DFT results

cubic Ag2O (Pn-3m) (-1% biaxial strain in the (001) plane) was studied in DFT (PBEsol), where its lowest optical-branch frequency at the BZ center (negative for an imaginary mode) equals 42.41 1/cm. ZrTi3O8 (Pm) (+2% uniaxial strain along [100]) was studied in DFT (PBEsol), where its mean atomic volume equals 17.6 Å³ per atom. intermetallic IrAl3 (R-3m, no. 166) (-0.8% uniaxial strain along [1-100]) was studied in PET-OMAD-S (machine-learned potential), where its mean atomic volume equals 15.1 Å³ per atom. Al4Cr3C6 (R-3m) was studied in PET-OMat-S (machine-learned potential), where its G_Hill equals 97.29 GPa, its E_VRH equals 247.2 GPa, its stiffness matrix element C11 equals 319.6 GPa, its stiffness matrix element C12 equals 169.8 GPa, its stiffness matrix element C13 equals 91.08 GPa and its stiffness matrix element C33 equals 288.9 GPa. barium lead titanium oxide (BaPbTi2O6) (P4mm, no. 99) (on the lattice of SrPbTi2O6) was studied in DFT (PBEsol), where its computed band gap equals 1.46 eV. Cr3Mn3Bi2 (P-6m2) was studied in LAK (remark: doubtful), where its density of states N(E) averaged over approximately EF ± 0.2 eV equals 0.861 states/eV per atom, its spin polarization around the Fermi energy equals -26.34 % and its highest spin magnetic moment among all atomic sites equals 3.518 μ_B. Within optB86b-vdW, CaF2-type nickel disilicide is found to have a stiffness matrix element C44 of 67.77 GPa, a νH of 0.355, a longitudinal wave speed cL in a polycrystal of 6.612 km s⁻¹, a transverse sound velocity vt of the polycrystalline aggregate of 3.138 km s⁻¹ and a Debye temperature from elastic wave velocities of 443.2 K. Within HSE06@PBE, boron nitride (P-6m2, no. 187) is found to have a computed band gap of 5.63 eV. Measurements on it find an optical gap of 6.04 eV (deep-UV cryogenic micro-photoluminescence of the exciton). Within DFT (PBE), barium strontium hafnium oxide (BaSrHf2O6) (P4/mmm, no. 123) (-1.6% biaxial strain in the (110) plane) is found to have a conduction-band effective mass of 0.45 m₀. Within DFT (PBE), Cs2YAgF6 (Fm-3m) (+3% biaxial strain in the (110) plane) is found to have a mean atomic volume of 21.2 Å³ per atom. Within GFN1-xTB (tight binding), ordered WSe1.25S0.75 (Cm, no. 8) (-3.6% biaxial strain in the (100) plane) is found to have a mean atomic volume of 17.0 Å³ per atom. Zn2SSe (P-4m2) (+2.25% biaxial strain in the (001) plane) was studied in PET-OMat-S (machine-learned potential), where its mean atomic volume equals 22.3 Å³ per atom. Within PET-MAD-S 1.6 (machine-learned potential), NaAgAs (P63/mmc) is found to have a mean atomic volume of 19.1 Å³ per atom. 2H-tungsten diselenide (P63/mmc, no. 194) was studied in rev-vdW-DF2, where its computed smallest direct gap equals 1.512 eV. As measured, it has a smallest direct gap of 1.62 eV (300 K, piezoreflectance). ordered Si0.5Ge0.5 (P3m1, no. 156) (+0.75% shear strain between [1-100] and [0001]) was studied in GFN1-xTB (tight binding) (remark: doubtful), where its conduction-band effective mass equals 0.33 m₀. Within DFT (PBEsol), In2Al5AsSb4P2 (Cm) (-1% uniaxial strain along [100]) is found to have a longest P bond length in the first coordination shell of 2.582 Å and an avg. transverse strain εT of 0.330 %. intermetallic Ru2Rh3Co3 (P3m1, no. 156) (+2% biaxial strain in the (0001) plane) was studied in DFT (PBEsol), where its density of states N(E) averaged over approximately EF ± 0.2 eV equals 1.274 states/eV per atom, its spin polarization around the Fermi energy equals -23.22 %, its highest spin magnetic moment among all atomic sites equals 1.846 μ_B and its average of the two in-plane principal stresses (tension taken as positive) equals 10.22 GPa. Within SCAN, Rb2CdHfSe4 (P-6m2) (+1.5% biaxial strain in the (0001) plane, other dimensions held) (remark: doubtful) is found to have a density of states N(E) averaged over approximately EF ± 0.2 eV of 0.545 states/eV per atom. Within PBE+U, rubidium potassium vanadium oxide (RbK2VO4) (P-1, no. 2) is found to have a computed lowest unoccupied minus highest occupied band energy on the Brillouin-zone sampling grid (can exceed the band gap, 0 if smaller than 0.1 eV) of 3.96 eV. lithium scandium telluride (LiScTe2) (R3m, no. 160) was studied in SevenNet-0 (machine-learned potential), where its bulk modulus equals 20 GPa. Cd3BeS2Se2 (P3m1, no. 156) was studied in DFT (PBE), where its lowest optical-branch frequency at the BZ center (negative for an imaginary mode) equals 33.67 1/cm. B2 rhodium aluminide (Pm-3m, no. 221) was studied in RPBE (remark: without LO-TO splitting), where its highest-frequency Γ mode without LO–TO splitting equals 270 1/cm. calcium copper zirconium sulfide (CaCu2ZrS4) (Pc, no. 7) was studied in DFT (PBEsol), where its a-axis lattice constant equals 6.265 Å, its lattice parameter b equals 6.767 Å, its c-axis length equals 6.500 Å, its density equals 4.691 g/cm^3, its mean nearest-neighbor separation equals 2.349 Å and its lattice parameter β (conventional cell) equals 96.57 degrees. WMoS2Se2 (Cm, no. 8) (-0.8% uniaxial strain along [010]) was studied in DFT (PBE), where its computed band gap equals 0.76 eV. Measurements on WMoS2Se2 (alloy, P63/mmc) find an optical gap of 1.74 eV (nanostructure, UV-Vis absorbance). W2PtSi3 (Cm) was studied in PET-OMAD-S (machine-learned potential), where its mean atomic volume equals 14.0 Å³ per atom. AuRuC2O6 (R-3, no. 148) was studied in DFT (PBE), where its density of states N(E) averaged over approximately EF ± 0.2 eV equals 0.465 states/eV per atom, its spin polarization around the Fermi energy equals -81.65 % and its highest spin magnetic moment among all atomic sites equals 0.482 μ_B. Within r2SCAN meta-GGA, ordered In1.5Al0.5O3 (R3, no. 146) (+0.5% biaxial strain in the (11-20) plane) is found to have a mean atomic volume of 11.6 Å³ per atom. W2TaGeSi5 (Cm) was studied in r2SCAN meta-GGA, where its density of states N(E) averaged over approximately EF ± 0.2 eV equals 0.241 states/eV per atom. yttrium scandium gallium nitride (YScGa6N8) (C2/m, no. 12) was studied in DFT (PBEsol), where its mean atomic volume equals 10.5 Å³ per atom. Within GW (G₀W₀@PBE), 2H-SiC (P63mc) (started as wurtzite) is found to have a computed smallest direct gap of 4.931 eV. Measurements on SiC (cubic, F-43m) find a smallest direct gap of 6.0 eV (300 K). A 2D sheet of BiSbSeTe2 (+2% biaxial strain in its plane) was studied in HSEsol, where its VBM depth below vacuum equals 5.73 eV. CSi3O8 (Cmmm, no. 65) was studied in revTPSS, where its mh* (harmonic average over directions) equals 1.430 m₀.